{"formula": "AgHg2NpO6 (silver mercury neptunium oxide)", "sg": "P-1, No. 2", "xc": "r²SCAN+rVV10", "volume [Å³/atom]": 14.8}
{"formula": "Ba4Ta2O9 (barium tantalum oxide)", "sg": "P-3c1, No. 165", "xc": "r2SCAN meta-GGA", "volume [Å³/atom]": 17.3, "lab value": "Ba4Ta2O9 (P63/m): volume 17.83 Å³/atom (diffraction)"}
{"formula": "Tl2ScInI6 (thallium scandium indium iodide)", "sg": "R3, No. 146", "xc": "r²SCAN+rVV10", "volume [Å³/atom]": 42.0}
{"formula": "La2Rh4AuSb3", "sg": "P-4m2", "xc": "r2SCAN meta-GGA", "volume [Å³/atom]": 21.3}